Calculated properties

* cadmium titanium oxide CdTiO₃ (space group R3c): GW (G₀W₀@PBE) computed VBM–CBM gap 3.72 eV; vs lab value: CdTiO3 (phase not stated): band gap 2.8 eV
* intermetallic Fe₂Co₃Ni₃ (space group P4mm): EAM (force field) arithmetic mean of the Voigt and Reuss shear moduli 60.32 GPa, polycrystalline Young's modulus (Hill) 160.7 GPa, elastic constant C11 193.4 GPa, elastic constant C12 143.4 GPa, elastic constant C13 143.1 GPa, elastic constant C33 192.6 GPa
* Sn₄C₃Ge (space group P4̄3m): LDA bulk modulus B 110 GPa
* Ta3VO10 (space group Pm), at 5 GPa: GLLB-SC (remark: doubtful) electron effective mass m* 2.53 m0
* ordered GaSe₀.₅S₀.₅, two-dimensional structure, +2% in-plane biaxial strain: PBE IP 5.90 eV
* Cd₃PAs (space group Cmme): MACE-MPA-0 (machine-learned potential) cell volume per atom 25.8 A^3/atom
* fluorite-type CoSi2 (space group Fm-3m), +3% shear strain between [001] and [110]: LDA (remark: without LO-TO splitting) highest optical phonon frequency at Γ 356 1/cm
* iron cobalt sulfide FeCo₂S₄ (space group Fd3̄m): RPBE ν (Hill average) 0.341, polycrystalline longitudinal sound velocity 6.390 km/s, transverse elastic wave velocity in the polycrystal 3.139 km/s, θD from the mean sound velocity 428.2 K
* As2GaAl2N5 (space group R3m): LDA ΔHf -0.47 eV/atom
* ordered MoSe₁.₂Te₀.₈ (space group P3m1): r²SCAN (remark: doubtful: it includes the strain energy of another functional's geometry) ΔHf -0.32 eV/atom
* potassium lead tin chloride K₂PbSnCl₆ (space group P4/mmm): PBE+SOC hole conductivity effective mass (directional harmonic mean) 0.119 m0
* CaCsI₂Br (space group Pmmm), +1% isotropic strain within the (001) plane: PET-OMat-S (machine-learned potential) E_strain 0.875 meV/atom, average in-plane stress (tensile positive) 0.311 GPa
* barium lead tin oxide Ba₂PbSnO₆ (space group P4/mmm), -1.5% isotropic strain within the (001) plane: PBEsol (001) out-of-plane strain 0.862 %
* wurtzite BeO (space group P6₃mc): MACE-MPA-0 (machine-learned potential) ΔE relative to P42/mnm 4.27 meV/atom
* ZrS2, sheet: HSE06@PBE electron affinity χ 4.80 eV
* β-Ga₂O₃ (space group C2/m): MACE-MPA-0 (machine-learned potential) cell volume per atom 10.9 A^3/atom; vs lab value: volume 10.44 Å³/atom (273 K, diffraction)
* lithium zinc tin sulfide Li₂ZnSnS₄ (space group I4̄2m): PBE ΔE relative to I4̄ 10.27 meV/atom
* ordered Hf₀.₇₅Ti₀.₂₅O₂ (space group C222), +2% isotropic strain within the (001) plane: vdW-DF-cx computed VBM–CBM gap 3.05 eV
* Cs5NaSe3 (space group P-62m): HSE06 computed minimum vertical band gap 1.947 eV
* Al₃Ga₃N₅P (space group P3m1), ε_[11̄00] = +1%, uniaxial: PET-MAD-S 1.6 (machine-learned potential) cell volume per atom 12.2 A^3/atom
* platinum nickel lead silicide PtNi₃Pb₂Si₂ (space group Pm), lattice fixed to that of PtNi₃Ge₂Si₂: r²SCAN density of states within about 0.2 eV of the Fermi energy 0.255 states/eV per atom
* zinc-blende SiGe (space group F-43m): GW (G₀W₀@PBE) computed VBM–CBM gap 1.05 eV; vs lab value: Si0.5Ge0.5 (alloy, amorphous): optical gap 1.45 eV (film, hydrogenated a-Si,Ge:H, about 50 at.% Ge, glow discharge, Tauc plot)
* potassium sodium chloride KNa₂Cl₃ (space group Immm), ε_[100] = +3%, uniaxial: PBEsol lattice parameter a 4.194 angstrom, unit-cell edge length b 5.878 angstrom, c lattice constant 12.17 angstrom, density 2.119 g cm⁻³, average nearest-neighbor distance 2.834 angstrom, shortest K–neighbor distance in the first coordination shell 2.939 angstrom
* pyrochlore Y₂Ge₂O₇ (space group Fd3̄m), ε_[111] = +2.4%, uniaxial: LAK electron effective mass m* 0.34 m0
* NbTaSi₂C₄ (space group P3m1), P3m1 chemical order, 20% hetero-pairs: PET-OMat-S (machine-learned potential) total energy with respect to the P3m1 configuration with 40% unlike-atom pairs -84.96 meV/atom
* NbTa₂AsO₁₀ (space group Amm2): r2SCAN+D3(BJ) electron effective mass m* 1.79 m0
* AlMoCo6 (space group P4/mmm): PBEsol (remark: doubtful: it includes the strain energy of another functional's geometry) ΔHf -0.14 eV/atom
* silver tantalum phosphide AgTaP₂ (space group R3̄m): PBEsol lattice parameter a 3.138 angstrom, c lattice constant 23.24 angstrom, density 8.816 g cm⁻³, average nearest-neighbor distance 2.585 angstrom, shortest P–neighbor distance in the first coordination shell 2.515 angstrom, longest P–X distance (X = first-shell neighbor) 3.138 angstrom
* NaBrF (space group I4/mmm), at 4.5 GPa: LDA electron effective mass m* 0.57 m0
* ordered Ti₀.₅Zr₀.₅Se₂ (space group Imma): PET-MAD-S 1.6 (machine-learned potential) ΔHf -1.41 eV/atom
* ordered ZnS₀.₅Te₀.₅ (space group R3m), ε_[0001] = +2.25%, uniaxial: HSE06 computed VBM–CBM gap 1.12 eV; vs lab value: unstrained ZnS0.5Te0.5 (alloy): band gap 2.36 eV
* SnMg₂GeO₆ (space group Cm), -0.5% isotropic strain within the (100) plane: PBEsol computed VBM–CBM gap 0.41 eV